Calculated properties

compound	space group	case	measured	theory	remark	result
strontium lanthanum copper phosphide (SrLaCu$_2$P$_2$)	P$\bar{3}$m1, no. 164	lattice fixed to that of SrLaPt$_2$P$_2$	-	SOGGA	-	DOS within ~0.2 eV of E$_F$ 0.364 states/eV per atom
intermetallic CaAu$_4$ZnIn	I$\bar{4}$m2, no. 119	-	-	GAM	-	DOS within ~0.2 eV of E$_F$ 0.384 states/eV per atom
sodium yttrium oxide	P6$_3$/mmc, no. 194	-	NaYO2 (C2/c): volume 13.62 Å³/atom (diffraction)	SevenNet-0 (machine-learned potential)	-	V/N 15 A^3/atom
Cu1 Sb1 Sn1	P4/nmm, no. 129	-	-	HSE06	-	theoretical band gap E$_g$ 0.0 eV
Ba4 Ge3 O10	I4/mmm, no. 139	under uniaxial strain of +1.5% in the [110] direction, other dimensions fixed	-	SCAN	-	theoretical band gap E$_g$ 0.9 eV
B2 La1 O1 Rh2	I4/mmm, no. 139	-	-	r2SCAN	without LO-TO splitting	highest-frequency Γ mode without LO–TO splitting 605 cm⁻¹
Al2 As3 B2 Sb1	Cm, no. 8	-	-	HSE06	-	V/N 19 A^3/atom
ordered Sc$_3$Al$_{0.5}$Ga$_{0.5}$Si$_2$	C2/m, monoclinic	biaxial ε$_∥$ = +0.8%, (001) plane	-	HSE06	-	DOS within ~0.4 eV of E$_F$ 0.409 states/eV per atom; energy relative to the unstrained structure 1.887 meV/atom; half-trace of the in-plane stress tensor (compression negative) 1.978 GPa
Hf1 Se1 Te1	P3m1, no. 156	P = 3 GPa	-	r2SCAN+D3(BJ)-ATM+SOC	-	theoretical band gap E$_g$ 0.0 eV
B2 C2 Nb3 Ta1	Cm, no. 8	-	-	PET-OMat-S (machine-learned potential)	-	highest phonon frequency at q = 0 for the cell used in the calculation 616.3 cm⁻¹
intermetallic Nb$_{11}$Os	Immm, no. 71	P = 3 GPa	-	HISS	-	theoretical band gap E$_g$ 0.0 eV
Ti2TaC3	Immm	-	-	PBEsol	-	formation energy from the elements -0.9 eV atom⁻¹
strontium bismuth sulfide (SrBi$_2$S$_4$)	Cmcm, no. 63	-	-	LDA	-	theoretical smallest direct gap 0.898 eV
intermetallic BaCdSn	Cmcm, no. 63	-	-	HISS	-	V/N 34 A^3/atom
Al1 As3 Ga1 In2 Sb1	Cm, no. 8	-	-	LDA	-	lowest zone-centre optic mode frequency (negative when imaginary) 57.02 cm⁻¹
Be4 O3 S1	Amm2, no. 38	-	-	r2SCAN+rVV10	-	CBM effective mass 0.50 m_0